Simulation summary

compound, space group, system, functional, result, lab value
Ba2HfZrO6, P4/mmm, "-2.4% biaxial strain in the (110) plane, other dimensions held", DFT (PBE), "computed direct gap Eg,dir 3.522 eV", -
gray As, R-3m, -, PW91, V/N 23 Å³ per atom, "volume = 21.52 Å³/atom (299 K, diffraction)"
SnSSe, P-3m1, -, PBE+D3(BJ), V/N 24 Å³ per atom, -
Zr8N5, P-4m2, -, PET-OMat-S (machine-learned potential), "C44 80.13 GPa; ν (Hill average) 0.284; polycrystalline longitudinal elastic wave velocity vl 6.354 km s⁻¹; speed of sound (shear waves, polycrystal) 3.487 km s⁻¹; Debye temperature derived from elastic moduli 469.1 K", -